Computed values

V2MoSi (P42/mmc) by PBEsol+DMFT => largest lasting moment of a d shell in the paramagnet 0.150 μB, largest instantaneous moment of a d shell 1.854 μB, mass enhancement of the quasiparticles 1.214
MgCd2Zn2Se5 (Imm2) by DFT (PBEsol) => calculated band gap 1.01 eV
TaSb2 (I4/mmm) by optB88-vdW (remark: doubtful: it relaxed to a cell whose proportions differ from the given one's by over 8%) => density of states within about 0.2 eV of the Fermi level 0.654 states/eV per atom, mean Fermi velocity 6.011 10⁵ m/s
K4Pt2S2TeSe (Cm, monoclinic) by HSE06 hybrid DFT => calculated smallest direct gap 2.493 eV
ordered InSe2.5S0.5 (P1, triclinic), uniaxial ε_[001] = +2%, ε⊥ = 0 by HSE06+D3(BJ) => calculated band gap 1.37 eV
KInS (Pnma, orthorhombic) by r2SCAN meta-GGA => density 3.757 g/cm³, mean distance to the nearest neighbour 2.966 Å, lattice constant a 7.944 Å, lattice constant b 5.580 Å, lattice constant c 7.417 Å, mean distance from the In site to its 2 nearest neighbours 2.790 Å
LuTaS4 (C2/c, monoclinic) by HSE06 hybrid DFT => mean electron effective mass 0.45 m_e
ordered TiIn0.5Ga0.5 (P4/mmm, tetragonal) by r2SCAN meta-GGA => formation energy -0.40 eV/atom
ScAu2Sn (P4/mmm, tetragonal) by DFT (PBEsol) => elastic Debye temperature 212.0 K
Ba3SrBi2O (Immm, orthorhombic) by HSE06 hybrid DFT (remark: doubtful: the cell and its end members may not have kept one structure) => energy of mixing from Ba4Bi2O and Sr4Bi2O in the I4/mmm structure -15.67 meV/atom
Ni2Al (Cmc21, orthorhombic) by r2SCAN-L => volume 11.8 Å³/atom
chalcopyrite CuBS2, [001] axis strained uniaxially by +1.5% by DD-RSH-CAM => calculated band gap 3.18 eV; vs observed: CuBS2 (I-42d): optical gap 3.61 eV (at an unstated temperature, by diffuse reflectance, on a powder)